## intermetallic Ti2CdAu (space group P4mm), superlattice with 1/1 periodicity
r2SCAN results
remark: doubtful: the average over energy may be far from the value at the Fermi level itself, and can even change the other way
electronic DOS in a window of about ±0.4 eV centered on the Fermi energy: 0.731 states/eV per atom

## intermetallic W6SnPb (space group Pm-3), superlattice with 1/1 periodicity
HSE06 results
atomic volume: 16.8 Å^3/atom

## lithium samarium telluride LiSmTe2 (space group R-3m)
HSE06 results
magnetic moment per atom: 1.25 μ_B/atom

## hafnium carbide Hf4C (space group Pm-3m)
BEEF-vdW results
electronic DOS in a window of about ±0.4 eV centered on the Fermi energy: 1.184 states/eV per atom

## SrMg2CuIn (space group I4mm)
PBEsol results
atomic volume: 24.4 Å^3/atom

## intermetallic Zr2Fe (space group I4/mmm)
MS-B86bl results
atomic volume: 18.4 Å^3/atom
observed: Zr2Fe (I4/mcm): volume 19.01 Å³/atom (diffraction)

## rubidium barium phosphide RbBaP (space group F-43m)
PBEsol results
Hill-averaged shear modulus GH: 10.02 GPa
modulus of elasticity (Hill average): 26.45 GPa
elastic tensor component C11: 46.44 GPa
elastic tensor component C12: 13.57 GPa
elastic tensor component C44: 7.11 GPa
highest Γ-point phonon frequency of the simulation cell: 168.0 cm-1

## MoP (space group P63/mmc)
LDA results
electronic DOS in a window of about ±0.4 eV centered on the Fermi energy: 0.407 states/eV per atom

## intermetallic ZrV2Mn (space group P4/mmm)
PBEsol results
atomic volume: 14.4 Å^3/atom

## nickel platinum oxide NiPtO4 (space group P-3m1), superlattice with 3/3 periodicity
EV93 results
average electron effective mass: 1.42 m_0

## barium strontium gold arsenide BaSrAu2As2 (space group P-3m1), superlattice with 1/1 periodicity
MACE-MPA-0 (machine-learned potential) results
Debye temperature ΘD from the average sound velocity: 220.5 K

## Sr2SiGeO6 (space group Pmma), 2 + 2 superlattice
r2SCAN results
formation energy per atom: -2.75 eV per atom